Simulation summary

MVS predicts that hexagonal NaBeAs in #194 (+2% biaxial strain in the (10-10) plane) has a calculated energy band gap of 1.89 eV. r2SCAN meta-GGA gives Sn2Pb2SSeTe2 in R3m (remark: doubtful: it includes the strain energy of another functional's geometry) an E_form of -0.44 eV/atom. DFT (PBEsol) predicts that orthorhombic UPt in #63 (+1.2% biaxial strain in the (001) plane) (remark: doubtful: a label or description may not fit the structure that was computed) has a largest on-site spin moment of 0.827 Bohr magnetons. HSE06 hybrid DFT gives monoclinic Ge7Se6Te in #12 (at 1.5 GPa) a calculated energy band gap of 0.17 eV. MS-PBEl gives hexagonal TiAuAl in #194 (+1.5% biaxial strain in the (10-10) plane) a density of states N(E) averaged over approximately EF ± 0.2 eV of 0.877 states/eV per atom, a strain energy per atom of 5.200 meV/atom and a direction-averaged in-plane stress σip (positive for tension) of 3.454 GPa. rigid-ion Morse (force field) gives monoclinic silicon dioxide (SiO2) in #12 a V/N of 19.5 Å3/atom. Experimentally, it has a volume of 20.42 Å³/atom (diffraction). HSE06 hybrid DFT predicts that rhombohedral Sr3In4O9 in #155 has a calculated energy band gap of 3.00 eV. DFT (PBEsol) gives orthorhombic TaRuP in #62 (on the lattice of TaFeP) a calculated energy band gap of 0.00 eV.